With DFT (LDA), we obtain for 4H-carborundum (+1.5% shear strain between [0001] and [1-100]) (remark: without LO-TO splitting) a highest-frequency Γ mode without LO–TO splitting of 918 cm⁻¹. Experimentally, unstrained SiC (3-layer polytype, F-43m) has a highest zone-centre phonon of 795 cm⁻¹ (Raman).
Calculations on B1 S3 Y1 in C2/m with DD-RSH-CAM yield a computed minimum direct energy gap of 2.942 eV.